First-principles data

Ir4La2Ge3Si (C222) by vdW-DF-cx => density of states within about 0.4 eV of the Fermi level 0.539 states/eV per atom
Al2FeSc (P4/mmm), (110) surface, 8.3 Å thin film by DFT-LDA => net moment 0.50 μB/atom
GaIn2Sc5N8 (Cm), neutral V(In) defect (site 2 of 2), periodic cell with 32 atoms by r2SCAN+D3(BJ) (remark: doubtful: the moment doesn't fit the electron count, so bands are partly filled on this k-mesh) => net spin moment of the cell 2.312 μB, largest spin moment on one atom 0.327 μB
Sn2CdMg3O8 (C2/m), Sb(Sn) defect, site fraction 1/4 by r2SCAN meta-GGA => calculated widest gap near the Fermi level 1.522 eV, calculated gap between filled and empty levels 0.000 eV
CaMgIn (Pnma) by DFT (PBEsol) => bulk modulus 37 GPa
InCd2AgS4 (I-42m), Pb(In) defect, site fraction 1/5 by r2SCAN+rVV10 => substitution energy 1.69 eV
RhCoVNb5 (Pmm2) by DFT (PBEsol) => bulk modulus 214 GPa
CsMnF4 (P4/n) by HLE16 => largest spin moment on one atom 4.035 μB; vs observed: ordered moment 4 μB (for Mn, 2.2 K, neutron powder diffraction)
Ni2CoTiSi2 (P21/m) by PET-OMat-S (machine-learned potential) => shear modulus (Hill average) 67.41 GPa, Young's modulus (Hill average) 180.5 GPa, Poisson's ratio (Hill average) 0.339, longitudinal speed of sound in a polycrystal 6.548 km/s, transverse speed of sound in a polycrystal 3.234 km/s, elastic Debye temperature 471.6 K
ZrSeHI (R3m), sheet, 2 layers thick by r2SCAN+D3(BJ) => cleavage energy 0.53 J/m2
MoHfO5 (C2/c) by r2SCAN+D3(BJ) => mean electron mass 1.34 m_e
Ir3Mn (Pm-3m) by DFT (PBEsol) => density of states within about 0.4 eV of the Fermi level 0.953 states/eV per atom, spin polarisation near the Fermi level 35.52 %, largest spin moment on one atom 2.288 μB, magnetocrystalline anisotropy (positive for an easy axis) 0.000 meV/atom, magnetocrystalline anisotropy per volume (positive for an easy axis) 0.000 MJ/m³, orbital moment of the most magnetic element 0.127 μB
Ca3ZnN (Pm-3m) by HSE12s => bulk modulus 50 GPa
WZrN2 (P-6m2), neutral W(Zr) defect, 32-atom simulation cell, with respect to the elemental phases by DFT (PBEsol) => defect formation energy 3.30 eV
K4Cs4TeSe3 (I4mm) by PET-OMat-S (machine-learned potential) => shear modulus (Hill average) 5.67 GPa, Young's modulus (Hill average) 14.85 GPa, highest zone-centre vibration of the computed cell 149.6 cm⁻¹, energy of mixing from CsKSe and CsKTe in the P4/nmm structure 5.614 meV/atom, Poisson's ratio (Hill average) 0.310, longitudinal speed of sound in a polycrystal 2.477 km/s
TlSe-type GaInTe2, (100) surface, 4.1 Å thin film by r2SCAN+rVV10 => calculated band gap 0.77 eV
Zn3Cu3Au2 (Pmmm), neutral C(i) defect, periodic cell with 32 atoms by DFT (PBEsol) => density of states within about 0.4 eV of the Fermi level 0.281 states/eV per atom
Ca2Pb3As3O12Cl (P63/m) by r2SCAN meta-GGA => bulk modulus 67 GPa
SnPd6Ba2Sb (C2/m), neutral V(Ba) defect, periodic cell with 30 atoms by HSE06 hybrid DFT => density of states within about 0.4 eV of the Fermi level 0.347 states/eV per atom
FeIn2Se4 (I-42m), Ag substituting for Fe, 1 in 5 by PBEsol+DMFT => largest lasting moment of a d shell in the paramagnet 3.383 μB, largest instantaneous moment of a d shell 3.454 μB
CuInS2 (copper indium sulfide) (Pna21), (010) surface, 15.5 Å thin film by HISS => calculated band gap 2.17 eV; vs observed: bulk CuInS2 (chalcopyrite, I-42d): band gap 1.5 eV (298 K)
AlZnY2 (P4/mmm) by r2SCAN+SOC => calculated band gap 0.00 eV
Al4AgCuCo2 (C222) by DFT (PBEsol) => longitudinal speed of sound in a polycrystal 6.360 km/s, transverse speed of sound in a polycrystal 3.511 km/s, elastic Debye temperature 496.9 K
In3Pd2Ca3Ge (P-62m), (10-10) surface, 6.6 Å thin film by r2SCAN meta-GGA (remark: doubtful) => density of states within about 0.2 eV of the Fermi level 0.489 states/eV per atom
AuCuO2 (P63/mmc), (10-10) surface, 5.2 Å thin film by HISS => calculated band gap 0.00 eV
Mo3Nb2 (R-3m) by r2SCAN meta-GGA => volume 16.5 Å³/atom
Ti2W2C3 (R3m), neutral C vacancy (next to 6 Ti), 28-atom cell by HSE06 hybrid DFT (remark: doubtful: the average over energy may be far from the value at the Fermi level itself, and can even change the other way) => density of states within about 0.4 eV of the Fermi level 0.319 states/eV per atom
CrMoTa4 (P4/mmm) by r2SCAN meta-GGA => density of states within about 0.4 eV of the Fermi level 0.994 states/eV per atom
PtSe4 (P21/c) by r2SCAN+D3(BJ)+SOC => density of states within about 0.2 eV of the Fermi level 0.254 states/eV per atom
CaSi3 (I4/mmm), Bi(Si) defect (site 2 of 2), site fraction 1/48 by GAM (remark: doubtful: it includes the strain energy of another functional's geometry) => substitution energy 2.06 eV
A15 SnTa3, Au(Sn) defect, site fraction 1/8 by HSE06 hybrid DFT => density of states within about 0.4 eV of the Fermi level 0.766 states/eV per atom
Pd2AsTe (P-6m2), (11-20) surface, 4.0 Å thin film by HSE06 hybrid DFT (remark: doubtful) => density of states within about 0.2 eV of the Fermi level 0.582 states/eV per atom